DFT results

Zn4Te3O (P-43m) was studied in r2SCAN (remark: doubtful), where its density of states within about 0.2 eV of the Fermi energy equals 0.189 states/eV per atom.

Within BLYP, Zr4AgZn3 intermetallic (P4/mmm) is found to have a density of states within about 0.2 eV of the Fermi energy of 0.595 states/eV per atom.

Within HSE06, zirconium monogermanide (Cmcm) ((001) plane strained biaxially by -3%) is found to have a density of states within about 0.2 eV of the Fermi energy of 0.273 states/eV per atom, an average Fermi velocity of 4.387 10⁵ m/s, a strain energy of 27.11 meV atom⁻¹ and a mean in-plane stress (negative in compression) of -8.102 GPa.

Within r2SCAN, HfCoNiSi3 (hafnium cobalt nickel silicide) (R3m) ((0001) plane strained biaxially by -0.5%) is found to have a density of states within about 0.2 eV of the Fermi energy of 0.310 states/eV per atom, a strain energy of 0.639 meV atom⁻¹ and a mean in-plane stress (negative in compression) of -1.417 GPa.

La5C (lanthanum carbide) (R-3m) was studied in r2SCAN+SOC, where its density of states within about 0.2 eV of the Fermi energy equals 0.986 states/eV per atom.

Within HSE06, nickel monoboride (Cmcm) is found to have a density of states within about 0.2 eV of the Fermi energy of 0.191 states/eV per atom and an average Fermi velocity of 6.875 10⁵ m/s.

TiIrAgCu intermetallic (F-43m) was studied in HSE12s, where its density of states within about 0.2 eV of the Fermi energy equals 0.535 states/eV per atom and its average Fermi velocity equals 4.979 10⁵ m/s.

Within PBEsol, MoAu3 intermetallic (Pmmn) is found to have a density of states within about 0.2 eV of the Fermi energy of 0.993 states/eV per atom, a DOS spin polarization near E_F of 50.26 %, a G_VRH of 59.87 GPa, a Young's modulus (Voigt–Reuss–Hill average) of 163.4 GPa, a max. atomic spin moment m_s of 0.707 Bohr magnetons and a Poisson's ratio (Voigt–Reuss–Hill average) of 0.365.

Within LDA, GaAlNAs (P2221) (-1% biaxial strain in the (010) plane) (remark: doubtful: the average over energy may be far from the value at the Fermi level itself, and can even change the other way) is found to have a density of states within about 0.2 eV of the Fermi energy of 0.172 states/eV per atom.

Within HSEsol, Y5RuAl4 intermetallic (P4/mmm) is found to have a density of states within about 0.2 eV of the Fermi energy of 0.265 states/eV per atom.

niobium phosphide (R3m) was studied in PBEsol, where its density of states within about 0.2 eV of the Fermi energy equals 0.660 states/eV per atom, its average Fermi velocity equals 3.740 10⁵ m/s, its ħω_p (directional average) equals 4.255 eV, its unscreened plasma energy in the basal plane equals 4.521 eV, its ω_p ∥ c equals 3.665 eV and its mean ρ_0 × λ over crystal directions equals 11.55 10⁻¹⁶ Ω m².

AgY2ScC (silver yttrium scandium carbide) (P4/mmm) was studied in r2SCAN+SOC, where its density of states within about 0.2 eV of the Fermi energy equals 1.004 states/eV per atom.

Y4BNS2 (P2/m) was studied in HISS, where its density of states within about 0.2 eV of the Fermi energy equals 0.139 states/eV per atom.

Ca2GeAl (Cmcm) was studied in HSE12s, where its density of states within about 0.2 eV of the Fermi energy equals 0.424 states/eV per atom.

Within r2SCAN-L, MgHfIrZn (F-43m) is found to have a density of states within about 0.2 eV of the Fermi energy of 0.537 states/eV per atom and an average Fermi velocity of 4.996 10⁵ m/s.

Within N12, stannite-type copper manganese tin selenide ((001) plane strained biaxially by +2%) is found to have a density of states within about 0.2 eV of the Fermi energy of 0.249 states/eV per atom, a DOS spin polarization near E_F of 22.37 %, a max. atomic spin moment m_s of 3.909 Bohr magnetons, a strain energy of 3.406 meV atom⁻¹ and a mean in-plane stress (negative in compression) of 1.272 GPa.

Pt3PdSi2 (platinum palladium silicide) (Cm) was studied in r2SCAN, where its density of states within about 0.2 eV of the Fermi energy equals 0.451 states/eV per atom, its ħω_p (directional average) equals 6.384 eV and its mean ρ_0 × λ over crystal directions equals 10.05 10⁻¹⁶ Ω m².

Heusler SnPd2Mn was studied in r2SCAN+SOC, where its density of states within about 0.2 eV of the Fermi energy equals 0.377 states/eV per atom, its max. atomic spin moment m_s equals 4.168 Bohr magnetons and its largest absolute orbital contribution to an atom's magnetic moment equals 0.007 Bohr magnetons. In experiments on SnPd2Mn (Fm-3m), the ordered moment is 4.23 μB (for Mn, magnetic and neutron diffraction study).

Within HSE06, YAuInAl4 (P4/mmm) is found to have a density of states within about 0.2 eV of the Fermi energy of 0.256 states/eV per atom.

TaVPt6 intermetallic (Cmmm) ((001) plane strained biaxially by +2.4%) was studied in PBEsol, where its density of states within about 0.2 eV of the Fermi energy equals 0.629 states/eV per atom, its DOS spin polarization near E_F equals 19.82 %, its max. atomic spin moment m_s equals 0.768 Bohr magnetons, its strain energy equals 27.52 meV atom⁻¹ and its mean in-plane stress (negative in compression) equals 11.78 GPa.

Within r2SCAN+rVV10, HfZrPt2Ga4 (Amm2) is found to have a density of states within about 0.2 eV of the Fermi energy of 0.346 states/eV per atom.

Within LDA+U, NdNi4Cd (F-43m) is found to have a density of states within about 0.2 eV of the Fermi energy of 0.797 states/eV per atom, a DOS spin polarization near E_F of 6.18 % and a max. atomic spin moment m_s of 2.884 Bohr magnetons.

Within r2SCAN, HfZr2N (hafnium zirconium nitride) (C2) ([100] axis strained by +1%, remaining dimensions unchanged) is found to have a density of states within about 0.2 eV of the Fermi energy of 0.447 states/eV per atom, a strain energy of 1.377 meV atom⁻¹ and a σ (uniaxial, tension positive) of 2.387 GPa.

WTaS2Se2 (P3m1) ((0001) plane strained biaxially by +3%) was studied in r2SCAN+D3(BJ), where its density of states within about 0.2 eV of the Fermi energy equals 0.442 states/eV per atom, its strain energy equals 27.53 meV atom⁻¹ and its mean in-plane stress (negative in compression) equals 7.023 GPa.

ScSnTe (scandium tin telluride) (P4/nmm) ((001) plane strained biaxially by +1%) was studied in PBEsol, where its density of states within about 0.2 eV of the Fermi energy equals 0.530 states/eV per atom, its strain energy equals 2.338 meV atom⁻¹ and its mean in-plane stress (negative in compression) equals 1.433 GPa.

ZrHfS2Se2 (C2/m) (lattice parameters set to HfVS2Se2 values) was studied in r2SCAN, where its density of states within about 0.2 eV of the Fermi energy equals 0.039 states/eV per atom.

TiAgZnAl intermetallic (Pmmm) was studied in MS2, where its density of states within about 0.2 eV of the Fermi energy equals 0.644 states/eV per atom and its average Fermi velocity equals 4.114 10⁵ m/s.

TiNbAl6 intermetallic (P4/mmm) was studied in PBEsol+SOC, where its density of states within about 0.2 eV of the Fermi energy equals 0.294 states/eV per atom.

Pd7Al intermetallic (Fm-3m) (lattice parameters set to Ag7Al values) was studied in AM05, where its density of states within about 0.2 eV of the Fermi energy equals 1.545 states/eV per atom.

CaCu5Si (calcium copper silicide) (P4/mmm) was studied in HSE12s, where its density of states within about 0.2 eV of the Fermi energy equals 0.261 states/eV per atom.

Within r2SCAN-L, rutile ruthenium dioxide ((110) plane strained biaxially by +1%) is found to have a density of states within about 0.2 eV of the Fermi energy of 0.559 states/eV per atom.

Within HSE03, ZrHf2S4Te2 (P3m1) is found to have a density of states within about 0.2 eV of the Fermi energy of 0.158 states/eV per atom.